{"formula": "Ba4InNbO8", "sg": "C2/m", "case": "under 12 GPa", "xc": "DFT-r2SCAN", "remark": "doubtful", "effective mass of electrons [m₀]": 2.21}
{"formula": "LiOsO3", "sg": "R-3c", "case": "-1.5% biaxial strain in the (0001) plane", "xc": "PET-OMAD-S (machine-learned potential)", "average volume per atom [A^3/atom]": 9.6}
{"formula": "Ba2OS", "sg": "R-3m", "case": "-1% biaxial strain in the (0001) plane", "xc": "rSCAN", "calculated band gap [eV]": 2.21}
{"formula": "Ge", "sg": "Ia-3", "case": "-1% biaxial strain in the (111) plane", "xc": "DFT-PBEsol", "electronic DOS in a window of about ±0.2 eV centered on the Fermi energy [states/eV per atom]": 0.205, "strain energy Es [meV atom⁻¹]": 1.809, "half-trace of the in-plane stress tensor (compression negative) [GPa]": -1.341}
{"formula": "TiWAlC", "sg": "P-6m2", "case": "ordered P-6m2 structure with 33% unlike-atom pairs", "xc": "DFT-PBE", "remark": "doubtful: it includes the strain energy of another functional's geometry", "ΔE vs. P-3m1 order [meV atom⁻¹]": -62.86}
{"formula": "beta-gallium(II) selenide", "sg": "P6_3/mmc", "case": "P63/mmc before relaxation", "xc": "PBE+D3(BJ)", "calculated minimum direct band gap [eV]": 0.838, "measured": "smallest direct gap = 1.97 eV (powder, diffuse reflectance)"}
{"formula": "rock salt lead sulphide", "case": "+1% strain applied along the [110] axis", "xc": "DFT-PBE", "calculated minimum direct band gap [eV]": 0.304, "measured": "unstrained PbS (rocksalt, Fm-3m): smallest direct gap = 0.41 eV (300 K)"}
{"formula": "luzonite Ga3AlAs4", "sg": "P-43m", "case": "(001) in-plane biaxial strain of +2.4%", "xc": "PET-OMAD-S (machine-learned potential)", "average volume per atom [A^3/atom]": 23.3}
{"formula": "Ti2CS2", "sg": "I4/mmm", "case": "lattice parameters set to Hf2CS2 values", "xc": "DFT-PBE", "calculated band gap [eV]": 0.00}
{"formula": "Fe4CoPdNi2", "sg": "Amm2", "case": "(001) in-plane biaxial strain of +4.5%", "xc": "DFT-PBEsol", "net magnetic moment μ [Bohr magnetons per atom]": 1.79}
{"formula": "C16 Zr2Ni", "case": "(001) in-plane biaxial strain of -1.6%", "xc": "WC", "electronic DOS in a window of about ±0.2 eV centered on the Fermi energy [states/eV per atom]": 1.044}
{"formula": "HfMoNi", "sg": "Imma", "case": "(001) in-plane biaxial strain of -0.5%", "xc": "SevenNet-0 (machine-learned potential)", "average volume per atom [A^3/atom]": 16.0}
{"formula": "Zn6SSe5", "sg": "Cm", "xc": "PET-OMAD-S+D3(BJ) (machine-learned potential)", "average volume per atom [A^3/atom]": 21.1}
{"formula": "TaAlN", "sg": "P4/nmm", "xc": "DFT-PBEsol", "formation enthalpy [eV atom⁻¹]": -0.70}
{"formula": "PdNi3Si2", "sg": "P-3m1", "case": "at 4.5 GPa", "xc": "DFT-PBE", "lattice parameter along the a axis [Å]": 3.930, "unit-cell edge length c [Å]": 5.232, "mass density [g/cm^3]": 8.036, "average nearest-neighbor distance [Å]": 2.376, "minimum first-shell distance around Si [Å]": 2.269, "longest Si–X distance (X = first-shell neighbor) [Å]": 2.821}
{"formula": "YGaBN3", "sg": "Cm", "case": "lattice parameters set to InGaBN3 values", "xc": "DFT-PBEsol", "calculated band gap [eV]": 0.99}
{"formula": "YAlN2", "sg": "R3m", "xc": "DFT-PBEsol", "effective mass of electrons [m₀]": 0.25}
{"formula": "HfZr2NbO8", "sg": "Pmm2", "xc": "DFT-PBE", "remark": "doubtful", "electronic DOS in a window of about ±0.4 eV centered on the Fermi energy [states/eV per atom]": 0.258}
{"formula": "B20 cobalt monogermanide", "xc": "rev-vdW-DF2", "remark": "without LO-TO splitting", "ω_max(Γ) [cm-1]": 289}
{"formula": "NbAl", "sg": "P4/mmm", "xc": "DFT-PBE", "frequency of the lowest Γ-point optical mode (negative values denote imaginary frequencies) [cm-1]": 219.0}
{"formula": "In2PSb", "sg": "P-4m2", "xc": "DFT-r2SCAN", "formation enthalpy [eV atom⁻¹]": -0.25}
{"formula": "Mg5Zn2O7", "sg": "R-3m", "case": "+1.5% uniaxial strain along [11-20]", "xc": "SevenNet-l3i5 (machine-learned potential)", "strain energy Es [meV atom⁻¹]": 1.484, "uniaxial tensile stress (negative in compression) [GPa]": 3.209}
{"formula": "NaHgCrF6", "sg": "P4_2nm", "xc": "DFT-r2SCAN", "largest atomic spin magnetic moment [μB]": 2.870}
{"formula": "Ga3AlN4", "sg": "P3m1", "case": "(0001) in-plane biaxial strain of +3%", "xc": "HSE06@PBE", "calculated band gap [eV]": 3.21, "measured": "Al0.25Ga0.75N (alloy, amorphous): optical gap = 4.1 eV (film, from transmission cutoff near 300 nm, UV-visible transmission)"}